DFT results

compound, space group, system, functional, result, measured
Nb2Hf2CN2, Imm2, -, r2SCAN, lattice constant a 4.480 Å; b lattice parameter 4.484 Å; unit-cell parameter c 8.958 Å, -
Zr6AuSn, Pm-3, "Cd substituting for Sn, 1 in 4", r2SCAN, lattice constant a 5.560 Å; avg. dopant–NN distance (12 neighbors) 3.119 Å; atomic volume change ΔΩ/Ω_0 -0.173 %, -
Ni2Pd2PtFe5, P4mm, -, PBEsol, lattice constant a 2.618 Å; unit-cell parameter c 18.00 Å, -
Cd3S2Se, R3, "Cl_Se (site 2 of 2), 1 in every 4 substituted", r2SCAN, lattice constant a 7.345 Å; unit-cell parameter c 20.78 Å; avg. dopant–NN distance (4 neighbors) 2.788 Å; atomic volume change ΔΩ/Ω_0 1.497 %, -
L21 GaPd2Sc, -, -, r2SCAN, lattice constant a 6.337 Å; ρ_calc 8.550 g/cm^3; average nearest-neighbor distance 2.744 Å; smallest interatomic separation 2.744 Å, a = 6.346 Å (quoted from Dwight and Kimball)
Ge7S2Se2Te3, Cm, -, r2SCAN, lattice constant a 7.703 Å; b lattice parameter 4.009 Å; unit-cell parameter c 22.99 Å, -
SnPdZr, P63/mmc, -, r2SCAN, lattice constant a 4.665 Å; unit-cell parameter c 6.144 Å; ρ_calc 9.073 g/cm^3; average nearest-neighbor distance 2.820 Å; smallest interatomic separation 2.694 Å, "SnPdZr (AgAsMg type, F-43m): density = 8.32 g/cm³ (powder, X-ray density)"
YBaB12, P4/mmm, -, r2SCAN, lattice constant a 4.171 Å; unit-cell parameter c 8.352 Å, -
ZnHg2S2Se, Cm, "Te_S (site 4 of 4), 1 in every 12 substituted", r2SCAN, lattice constant a 13.75 Å; b lattice parameter 4.113 Å; unit-cell parameter c 11.86 Å; avg. dopant–NN distance (4 neighbors) 2.696 Å; atomic volume change ΔΩ/Ω_0 1.964 %, -
GaCo2Nb, Fm-3m, -, PBEsol, lattice constant a 5.883 Å; ρ_calc 9.149 g/cm^3; average nearest-neighbor distance 2.548 Å; smallest interatomic separation 2.548 Å, a = 5.95 Å (L2_1)
V3Se4, P63/m, -, r2SCAN, lattice constant a 9.576 Å; unit-cell parameter c 3.357 Å; ρ_calc 5.839 g/cm^3; average nearest-neighbor distance 2.469 Å; smallest interatomic separation 2.448 Å, -
AuPd2La, Pmma, "Ba_La, 1 in every 8 substituted", r2SCAN, lattice constant a 5.430 Å; b lattice parameter 4.372 Å; unit-cell parameter c 7.023 Å; avg. dopant–NN distance (13 neighbors) 3.375 Å; atomic volume change ΔΩ/Ω_0 1.220 %, -